Calculated properties

DFT-HSE06 gives a (001)-oriented surface of CeRuSn (C2/m) (4.8 Å thick layer) a DOS within ~0.2 eV of EF of 0.522 states/eV per atom.
DFT-PBEsol gives a (010)-oriented surface of CsPbAs (R3m) (19.6 Å thick layer) an EA of 2.52 eV.
rev-vdW-DF2 gives Pt substituting for Bi (next to 3 S) in Bi3Te2S (P-3m1) (1 in 18) (remark: doubtful: it includes the strain energy of another functional's geometry) an energy of substitution of 1.39 eV.
DFT (LDA) gives a free-standing 2D crystal of CoTeS (remark: doubtful) an electron work function of 4.55 eV.
DFT-PBEsol predicts that substitutional Pd on the Ni site (PdNi) in hexagonal Ni3In (1 of 18 replaced) (remark: doubtful) has a total spin moment per cell of 2.863 Bohr magnetons.
BLYP predicts that a neutral missing Cs atom (VCs) (site 2 of 2) in Cs2BrClF2 (I4mm) (vs. pure elements, 30 atoms/cell) (remark: doubtful: it includes the strain energy of another functional's geometry) has a defect formation enthalpy ΔHf of 5.08 eV.
DFT-r2SCAN predicts that a (10-10)-oriented surface of YAlSi (P-62m) (12.1 Å thick layer) has an average nearest-neighbor distance of 2.688 Å, a geometric slab thickness excluding atomic radii of 10.92 Å and a shortest interatomic distance d_min of 2.545 Å.
HSE12s gives a (010)-oriented surface of double perovskite La2ZnIrO6 (8.6 Å thick layer) a largest on-site spin moment of 0.601 Bohr magnetons.
DFT-r2SCAN gives Ir3SeSTe4 (Cm) a crystal density of 9.991 g/cc, an average nearest-neighbor distance of 2.539 Å, a unit-cell parameter a of 19.42 Å, a b of 3.914 Å, a lattice parameter c of 5.248 Å and a lattice angle β of the conventional cell of 93.44 °.
rev-vdW-DF2 gives MoW3O12 (Cm) an E_form of -2.18 eV/atom.
HISS gives a neutral Cu-on-Ir antisite defect (CuIr) (next to 4 Cu and 8 Ir) in Ir3Cu (C2/m) (supercell of 36 atoms) a DOS within ~0.4 eV of EF of 0.481 states/eV per atom.
DFT (LDA) gives LuNiAl2 (Cmcm) a DOS within ~0.2 eV of EF of 0.426 states/eV per atom.
MACE-MPA-0 (machine-learned potential) gives TiTe4 (P4/mcc) a wavenumber of the lowest-lying optical phonon at the Brillouin zone centre (negative if imaginary) of 56.48 cm⁻¹.
rVV10 predicts that a sheet of ScSbSe3 (R3m) (1 layer) has an E_form of -0.87 eV/atom.
r²SCAN+SOC gives a (10-11)-oriented surface of Pt2CuIn4 (R-3m) (11.0 Å thick layer) an electron work function of 4.04 eV.
DFT-HSE06 predicts that Cu substituting for Ti in tetragonal SrTiO3 (I4/mcm) (1 in 8) has a calculated largest spacing between adjacent energy levels near the Fermi level of 1.919 eV and a calculated HOMO-LUMO energy gap ΔEHL of 0.000 eV. Measurements on undoped SrTiO3 (perovskite, I4/mcm) find a band gap of 3.26 eV (single crystal, 3 K, optical absorption).
PBEsol+SOC gives a (100)-oriented surface of BaWFeP2 (I-4m2) (5.8 Å thick layer) a magnetization M of 0.33 μB/atom.
DFT (LDA) predicts that InGaSSe2 (R3m) has an average electron effective mass of 0.10 m0.
DFT-PBEsol predicts that Mo substituting for Ga in GaS (R-3m) (1 in 14) has a total spin moment per cell of 1 Bohr magnetons and a largest on-site spin moment of 0.920 Bohr magnetons.
DFT-r2SCAN predicts that a neutral missing S atom (VS) (3-fold site) in a sheet of TiSnSSe3 (supercell of 36 atoms) has a height difference Δz between the highest and lowest atoms of 3.328 Å and a largest displacement magnitude among host-lattice atoms of 0.506 Å.
r²SCAN+SOC gives the (100) surface of Co4Ni5 (I4/mmm) (7.4 Å film) a γ_surf of 2.52 J/m2.
BEEF-vdW gives the (110) surface of CrIrAl2 (Fm-3m) (4.2 Å film) an electron work function of 4.82 eV.
PET-MAD-S 1.6 (machine-learned potential) gives Mg3Au2In (P4/mmm) (remark: without LO-TO splitting) a maximum zone-center phonon frequency (no LO-TO splitting) of 265 cm⁻¹.
DFT-HSE06 gives the (001) surface of Ca2NF (Fd-3m) (4.9 Å film) a calculated VBM–CBM gap of 1.90 eV.